HfNbGe2O8 (P-4m2), at 3 GPa; MACE-MPA-0 (machine-learned potential); volume: 10.5 Å³/atom
NbMoN₂ (P6̄m2), biaxially strained by -1% in the (0001) plane; r2SCAN; volume: 10.3 Å³/atom
Ba₂TiRuO₆ (Pmm2); LDA; volume: 12.2 Å³/atom
CsLuC₂O₆ (C2/c), under 10 GPa; PBE+D3(BJ); volume: 12.4 Å³/atom
Ti₂HgN₂ (P4mm); PET-OMAD-S (machine-learned potential); volume: 15.9 Å³/atom
Fe₃Rh (R3̄m); LDA; volume: 11.6 Å³/atom
In3AlAs2P2 (Amm2); PET-OMat-S+D3(BJ) (machine-learned potential); volume: 25.5 Å³/atom
Ge (germanium); r2SCAN; volume: 22.8 Å³/atom; vs observed: volume 22.64 Å³/atom (298 K, diffraction)
Zn3STe2 (Cm), -3% biaxial strain in the (010) plane; Stillinger-Weber (force field); volume: 24.7 Å³/atom
VMoS2Se2 (P-6m2), +2.4% biaxial strain in the (0001) plane; PBE+D3(BJ); volume: 18.9 Å³/atom
ordered In₀.₅Al₀.₅N (Pna2₁); r2SCAN; volume: 12.7 Å³/atom
In₄SbAlAs₅P (Cm); PET-OMat-S (machine-learned potential); volume: 28.8 Å³/atom
Mg3Cd (Pm-3m), +0.8% uniaxial strain along [001]; CHGNet 0.3.0 (machine-learned potential); volume: 22.1 Å³/atom
Na₇Mn₂Sb₅ (P2₁/m); PBE; volume: 27.0 Å³/atom
YTaO4 (P-4m2), at 3 GPa; PBEsol; volume: 11.0 Å³/atom; vs observed: YTaO4 (P2/c) at ambient pressure: volume 12.21 Å³/atom (diffraction)
YAl₂GaN₄ (I4/mmm); r2SCAN; volume: 10.6 Å³/atom